{"compound": "Sr3AgHBrF3", "space_group": "Pmmn", "method": "r2SCAN", "magnetic moment [Bohr magnetons per atom]": 0.00}
{"compound": "Ni₅O₆", "space_group": "C2/m, monoclinic", "method": "r2SCAN+U", "ΔHf [eV/atom]": -1.06}
{"compound": "PbPt2S3", "space_group": "P41212", "system": "(001) surface", "method": "r2SCAN", "ionization energy [eV]": 5.43}
{"compound": "ReSiB₃As₄", "space_group": "P3m1, trigonal", "method": "r2SCAN", "V/N [Å^3/atom]": 14.9}
{"compound": "Sn₂Mn₂Tl₃CsTe₈", "space_group": "P222, orthorhombic", "method": "r2SCAN+rVV10", "maximum local moment m_max [μB]": 4.43, "net magnetization [T]": 0.00, "E(lowest non-FM order) − E(FM) [meV per magnetic atom]": -16}
{"compound": "ZnCd₂O₃", "space_group": "Imm2, orthorhombic", "method": "r2SCAN+rVV10", "bulk modulus [GPa]": 123}
{"compound": "CaPd5", "space_group": "P6/mmm", "system": "(21-30) surface", "method": "r2SCAN", "γ_surf [J/m²]": 1.43}
{"compound": "W₃TiO₈", "space_group": "P6₃mc, hexagonal", "method": "r2SCANh", "V/N [Å^3/atom]": 11.4}
{"compound": "magnesium gallium oxide", "space_group": "Pnma, orthorhombic", "method": "HSE06", "computed VBM–CBM gap [eV]": 4.86}
{"compound": "Be3N2", "space_group": "P63/mmc", "system": "temperature: 300, bands: hse06, carriers: electrons, doping: 19", "method": "AMSET without the carriers' screening of phonons (r2SCAN's bands fitted to HSE06's, with spin-orbit coupling)", "μe (AMSET, 300 K) [cm2/V·s]": 608, "μe (AMSET, 300 K, second-best axis) [cm2/V·s]": 481, "relative contribution of polar optical phonons to electron scattering in the pure crystal at 300 K [%]": 97, "electron POP scattering rate at 300 K (undoped crystal) [per ps]": 8.2, "μe (n = 10¹⁹ cm⁻³, 300 K, AMSET) [cm2/V·s]": 223, "electron conductivity σn at 300 K (10¹⁹ electrons/cm³, AMSET) [S/cm]": 357}
{"compound": "LiBO2", "space_group": "R-3m", "expt.": "LiBO2 (P21/c): optical gap = 7.56 eV (vacuum-UV transmission cutoff)", "method": "HSE06", "computed VBM–CBM gap [eV]": 6.12}
{"compound": "Bi₂Ba₄O", "space_group": "I4mm, tetragonal", "method": "r2SCAN+rVV10", "crystallographic density Dx [g/cm3]": 6.29, "energy above the lowest-energy combination of other phases [meV/atom]": -60, "cohesive energy of the solid [eV/atom]": 4.14}
{"compound": "Rh₃Li₂Si₅", "space_group": "Ibam, orthorhombic", "system": "(100) surface", "method": "r2SCAN", "electron work function [eV]": 3.69}
{"compound": "wurtzite GaSb", "space_group": "P63mc", "system": "temperature: 900, bands: hse06, carriers: electrons, doping: 19", "method": "AMSET without the carriers' screening of phonons (r2SCAN's bands fitted to HSE06's, with spin-orbit coupling)", "relative contribution of polar optical phonons to electron scattering in the pure crystal at 900 K [%]": 60, "electron POP scattering rate at 900 K (undoped crystal) [per ps]": 10.9, "electron conductivity σn at 900 K (10¹⁹ electrons/cm³, AMSET) [S/cm]": 640, "Seebeck coefficient calculated with AMSET at 900 K and an electron concentration of 10¹⁹ cm⁻³ [μV K⁻¹]": -263}
{"compound": "lanthanum tristannide", "space_group": "Cmcm, orthorhombic", "method": "r2SCAN", "crystallographic density Dx [g/cm3]": 6.95, "energy above the lowest-energy combination of other phases [meV/atom]": -3, "cohesive energy of the solid [eV/atom]": 3.99, "D(EF) [per eV per atom]": 0.36}
{"compound": "Mo₂NaKO₄", "space_group": "R3̄m, rhombohedral", "method": "r2SCAN+U", "ΔHf [eV/atom]": -1.95}